Compound & Symmetry & Case & Functional & Remark & Result & measured \\
\hline
Li2GaPTe & P4/mmm & (110) surface, 7.6 Å film & r²SCAN+D3(BJ) & doubtful & N(E) within ~0.2 eV of E$_{F}$ 0.310 states/eV per atom & - \\
(0 1 0) polar orthorhombic ZrO$_{2}$ surface & - & slab thickness = 10.1 Å & GGA-PBEsol & - & average nearest-neighbor distance 2.058 Å; slab thickness between the outermost nuclei 9.294 Å; smallest interatomic separation 1.969 Å & - \\
Ge$_{5}$Si$_{3}$C$_{2}$ & R3m, #160 & - & MACE-MPA-0 (machine-learned potential) & without LO-TO splitting & ω$_{max}$(Γ) 554 cm⁻¹ & - \\
β-AlNi & - & - & r²SCAN & - & cell volume per atom 12 Å3/atom & volume 11.96 Å³/atom (diffraction) \\
SnGe$_{4}$STe$_{4}$ & Cm, #8 & neutral vacancy on the Te sublattice ($\mathrm{V_{Te}}$) (site 1 of 4), simulation box of 30 atoms & r²SCAN & doubtful & computed max. energy gap near E$_{F}$ 0.477 eV & - \\
(0 1 0) Ir$_{2}$TiWO$_{8}$ surface & Immm, #71 & slab thickness = 9.7 Å & GGA-PBE & - & workfunction 5.5 eV & - \\
(0 1 0) Zn$_{5}$S$_{4}$Se surface & Cm, #8 & slab thickness = 7.7 Å & GGA-PBEsol & - & specific surface energy 0.5 J m-2 & - \\
Al$_{2}$Cl$_{5}$F & - & two-dimensional (2D) nanosheet & PET-OMat-S (machine-learned potential) & - & ω$_{max}$(Γ) of the simulation cell 514.5 cm⁻¹ & - \\
(1 1 0) GaLaSb$_{2}$ surface & C222$_{1}$, #20 & slab thickness = 12.8 Å & r²SCAN & - & computed E$_{gap}$ 0.0 eV & - \\
BiSb3Se2Te4 & Cm & sheet, 1 layer & PBE+D3(BJ) & - & energy of cleavage 0.4 J m-2 & - \\
sinoite (Si$_{2}$N$_{2}$O) & - & substitutional C impurity at the N site ($\mathrm{C_{N}}$), 1 in every 12 substituted & mBJ & - & total spin magnetic moment of the cell 1 Bohr magnetons; largest local magnetic moment (spin contribution) 0.424 Bohr magnetons & - \\
antiperovskite PbCa$_{3}$O & - & substitutional Cl impurity at the O site ($\mathrm{Cl_{O}}$), 1 in every 7 substituted & r²SCAN & - & unit-cell edge length a 4.910 Å; average distance from the dopant site to its 6 nearest neighbors 2.679 Å; ΔV$_{atom}$/V$_{atom}$ 3.960 % & - \\
4H-SnS$_{2}$ & - & two-dimensional (2D) nanosheet, 4L & PBE+D3(BJ) & - & energy of cleavage 0.3 J m-2 & - \\
Fe4Co & I4/m & (110) surface, 13.5 Å film & GGA-PBE & - & specific surface energy 2.6 J m-2 & - \\
tetragonal YC2 & I4/mmm & Zr substituting for Y, 1 in 8 & r²SCAN & - & ΔE$_{sub}$ 0.9 eV & - \\
(11$\bar{2}$0) SnPb$_{4}$Se$_{4}$Te surface & R3m, #160 & slab thickness = 4.3 Å & HSE & - & electron affinity 3.1 eV & - \\
(0 0 1) TiSe surface & Pnma, #62 & slab thickness = 12.5 Å & GGA-PBE & doubtful: this method may have relaxed the cell to another structure than the given one & workfunction 4.0 eV & - \\
In5GaTe3Se3 & - & sheet & r²SCAN & - & ionization potential (IP) 5.8 eV & - \\
InIrCo$_{3}$Fe$_{3}$ & Pmmm, #47 & - & GGA-PBEsol & - & cell volume per atom 12 Å3/atom & - \\
(1 0 0) SnSi$_{3}$ surface & Pmma, #51 & slab thickness 7.9 Å, H-passivated & revPBE & - & ionization potential (IP) 4.6 eV & - \\
RhAsI & P3m1, #156 & two-dimensional (2D) nanosheet, 1L & PBE+D3(BJ) & - & N(E) within ~0.2 eV of E$_{F}$ 0.712 states/eV per atom & - \\
Sn$_{2}$VS$_{6}$ & C2/m, #12 & - & DFT-LDA & doubtful: it includes the strain energy of another functional's geometry & heat of formation -0.6 eV atom⁻¹ & - \\
NiSi & Pmmn & (010) surface, 6.5 Å film & DFT-LDA & doubtful: it includes the strain energy of another functional's geometry & specific surface energy 2.1 J m-2 & - \\
ZrSiC$_{2}$ & R3m, #160 & neutral interstitial Si ($\mathrm{Si_{i}}$), simulation box of 64 atoms & r²SCAN & - & maximum change in position of a host atom 0.216 Å & - \\